Calculated properties

1. N6 Ti1 Zn3 Zr2 (space group C2/m): r2SCAN (remark: without LO-TO splitting) highest phonon wavenumber at q = 0 (without LO–TO splitting) 697 cm⁻¹
2. Ag1 Au1 Cu4 (space group F4̄3m), on the lattice of AuCu4In: LDA DOS near EF (about ±0.2 eV) 0.330 states/eV per atom
3. delta-AuSn (space group P6₃/mmc), -0.5% uniaxial strain along [11-20]: HSE06 (remark: doubtful: differences from other cells or methods may come from unequal k-meshes, smearings or other settings) V/N 23.0 A^3/atom; vs experiment: unstrained AuSn (P63/mmc): volume 22.35 Å³/atom (diffraction)
4. ZnAl4Si (space group I41/amd): LDA DOS near EF (about ±0.4 eV) 0.384 states/eV per atom
5. Pb1 S2 Se3 Sn4 (space group Imm2), at 1 GPa: r2SCAN lowest zone-centre optic mode frequency (negative when imaginary) -85.27 cm⁻¹
6. Nb3VP4 (space group P3m1): PET-OMat-S (machine-learned potential) (remark: doubtful: it relaxed to a cell whose proportions differ from the given one's by over 8%; without LO-TO splitting) highest phonon wavenumber at q = 0 (without LO–TO splitting) 374 cm⁻¹
7. C1 Si1 (space group Ama2): rSCAN DOS near EF (about ±0.4 eV) 0.153 states/eV per atom
8. Ag2 Ca3 Pd1 (space group P4/mmm): PET-MAD-S 1.6 (machine-learned potential) GH 19.04 GPa, polycrystalline Young's modulus (Hill) 50.49 GPa, C11 72.47 GPa, C12 36.78 GPa, C13 37.89 GPa, C33 66.00 GPa
9. S2 Sn5 Te3 (space group Cm), -2% biaxial strain in the (001) plane: SevenNet-0 (machine-learned potential) (remark: doubtful: it relaxed to a cell whose proportions differ from the given one's by over 8%) V/N 30.0 A^3/atom
10. Mo3 W5 (space group Cmmm), on the lattice of Ta3W5: BLYP DOS near EF (about ±0.2 eV) 0.496 states/eV per atom
11. Mg1 Y2 (space group P4/mmm): PBEsol DOS near EF (about ±0.2 eV) 1.331 states/eV per atom, Drude ħω_p (rms average over x, y and z) 2.705 eV, in-plane Drude plasma frequency 2.836 eV, unscreened plasma frequency along c 2.422 eV, ⟨ρλ⟩ (orientational average) 16.45 10⁻¹⁶ Ω m², resistivity–mean free path product in the basal plane 15.37 10⁻¹⁶ Ω m²
12. La6 Mn1 N2 Zn1 (space group I4/mmm): HSE06 (remark: doubtful: the cell and its end members may not have kept one structure) mixing enthalpy with respect to P4/mmm La₃ZnN and P4/mmm La₃MnN 4.160 meV/atom